DFT results

- purple plague (AuAl2) (Fm-3m): r2SCAN D(E) averaged from about 0.2 eV below to about 0.2 eV above EF 0.288 states/eV per atom, mean carrier speed at the Fermi energy 11.36 10⁵ m/s
- vanadium monoxide (No. 221): PBEsol (remark: without LO-TO splitting) ω_max(Γ) 562 1/cm
- ScInYN3 (No. 156): PBEsol0 calculated bandgap 2.89 eV
- lithium nitrate (No. 167): HSE06@PBE calculated minimum direct band gap 5.585 eV
- delta′-niobium nitride (No. 194), +2.4% biaxial strain in the (0001) plane: r2SCAN resistivity ρ at 300 K 19.1 micro-ohm cm; vs lab value: unstrained NbN (phase not stated): resistivity = 58 μΩ cm
- zinc-blende ZnS (F-43m), -1.5% biaxial strain in the (001) plane: HSE06@PBE calculated bandgap 3.41 eV; vs lab value: unstrained ZnS (β, F-43m): band gap = 3.6 eV (0 K)
- Mg3NF3 (Pm-3m), +2.4% biaxial strain in the (111) plane, other dimensions held: PET-OMAD-S (machine-learned potential) strain energy 10.35 meV per atom, mean biaxial stress (tension positive) 6.185 GPa
- HfTaC2 (No. 123): r2SCAN (remark: without LO-TO splitting) ω_max(Γ) 637 1/cm
- AlB2N3 (No. 119), +0.8% biaxial strain in the (001) plane: PBEsol (remark: doubtful) reciprocal of the direction-averaged inverse hole effective mass 0.792 m0
- Mo3Ag (No. 221): r2SCAN C44 157.8 GPa, unscreened plasma energy averaged over polarisation directions 6.754 eV, orientation-averaged ρλ product 7.801 10⁻¹⁶ Ω m², Poisson's ratio (Hill) 0.328, longitudinal acoustic velocity (polycrystalline average) 5.835 km s⁻¹, polycrystalline transverse sound velocity 2.950 km s⁻¹
- α-GeTe (R3m), +2% biaxial strain in the (0001) plane: PBEsol calculated minimum direct band gap 0.456 eV
- CaF2-type cobalt disilicide, -2% uniaxial strain along [001]: r2SCAN V/N 12.4 Å³ per atom; vs lab value: unstrained CoSi2 (Fm-3m): volume = 12.87 Å³/atom (diffraction)
- Ta2VN3 (P-6): r2SCAN bulk resistivity × MFP, c direction 35.83 10⁻¹⁶ Ω m², Poisson's ratio (Hill) 0.248, longitudinal acoustic velocity (polycrystalline average) 6.759 km s⁻¹, polycrystalline transverse sound velocity 3.910 km s⁻¹, Debye temperature from elastic constants 587.1 K
- half-Heusler LuPtSb (F-43m): PBEsol longitudinal acoustic velocity (polycrystalline average) 3.946 km s⁻¹, polycrystalline transverse sound velocity 2.128 km s⁻¹, Debye temperature from elastic constants 250.8 K
- fluorite-type barium chloride: LDA bulk elastic modulus 39 GPa; vs lab value: BaCl2 (Pnma): bulk modulus = 47.2 GPa
- stishovite (SiO2) (P42/mnm): SCAN V/N 7.8 Å³ per atom; vs lab value: volume = 7.75 Å³/atom (diffraction)
- rock-salt LiCl (Fm-3m), at 6 GPa: PBEsol reciprocal of the direction-averaged inverse hole effective mass 1.129 m0
- calcium hexaboride (No. 221): PBEsol longitudinal acoustic velocity (polycrystalline average) 10.36 km s⁻¹, polycrystalline transverse sound velocity 5.832 km s⁻¹, Debye temperature from elastic constants 894.8 K; vs lab value: Debye temperature = 700 K (diffraction, x-ray)
- Li3Au (No. 225), +1.5% uniaxial strain along [001]: PBEsol D(E) averaged from about 0.2 eV below to about 0.2 eV above EF 0.327 states/eV per atom, mean carrier speed at the Fermi energy 7.288 10⁵ m/s, unscreened plasma energy averaged over polarisation directions 5.943 eV, bare in-plane plasma frequency ωp,ab 5.934 eV, intraband plasma energy for polarisation parallel to the c axis 5.961 eV, strain energy 0.087 meV per atom
- ZrTiSi (No. 160): PBE V/N 19.7 Å³ per atom
- GeSi3 (No. 115), +3% shear strain between [110] and [001]: Tersoff (force field) strain energy 4.005 meV per atom, τ 2.082 GPa
- LuNi2 Laves phase (Fd-3m): PBEsol D(E) averaged from about 0.2 eV below to about 0.2 eV above EF 0.622 states/eV per atom
- Ti3VCN3 (No. 99): r2SCAN E_f -1.55 eV/atom
- TiTaAl2 (No. 139): revPBE calculated bandgap 0.00 eV
- SrHgO2 (No. 166): PBEsol (remark: doubtful) density ρ 6.623 g cm⁻³, cell parameter along the c axis 19.01 angstrom
- hcp Re (P63/mmc), -1.5% biaxial strain in the (10-10) plane: PET-MAD-S 1.6 (machine-learned potential) lowest optical phonon frequency at Γ (imaginary shown as negative) 118.3 1/cm
- Au2PdSn (P-6m2): PBEsol (remark: doubtful; without LO-TO splitting) ω_max(Γ) 173 1/cm
- rhombohedral barium titanate, at 5 GPa: PBEsol (remark: doubtful) average lattice thermal conductivity at 300 K 5.866 W/m-K, lattice thermal conductivity perpendicular to the c axis at 300 K 5.802 W/m-K, lattice thermal conductivity in the c direction at 300 K 5.994 W/m-K, average κL at 300 K (isotopically pure) 5.890 W/m-K; vs lab value: BaTiO3 (P4mm) at ambient pressure: thermal conductivity = 3 W/(m K) (ceramic), thermal conductivity = 5 W/(m K) (single crystal, in the basal plane, 300 K, steady state), thermal conductivity = 2.6 W/(m K) (single crystal, along c, 295 K, frequency-domain thermoreflectance)
- half-Heusler zirconium nickel tin (No. 216): PBE V/N 19.4 Å³ per atom; vs lab value: volume = 18.91 Å³/atom (diffraction)
- Heusler TiCu2In (No. 225): LDA D(E) averaged from about 0.2 eV below to about 0.2 eV above EF 0.457 states/eV per atom, mean carrier speed at the Fermi energy 4.655 10⁵ m/s, GH 55.95 GPa, Young's modulus E in the Hill approximation 149.4 GPa, C11 183.4 GPa, C12 135.6 GPa
- HfWC (No. 156): r2SCAN V/N 14.0 Å³ per atom
- beryllium (No. 194), +2.4% uniaxial strain along [0001]: r2SCAN D(E) averaged from about 0.2 eV below to about 0.2 eV above EF 0.053 states/eV per atom, unscreened plasma energy averaged over polarisation directions 5.483 eV, bare in-plane plasma frequency ωp,ab 5.892 eV, intraband plasma energy for polarisation parallel to the c axis 4.555 eV, orientation-averaged ρλ product 21.87 10⁻¹⁶ Ω m², (ρλ)_ab 19.41 10⁻¹⁶ Ω m²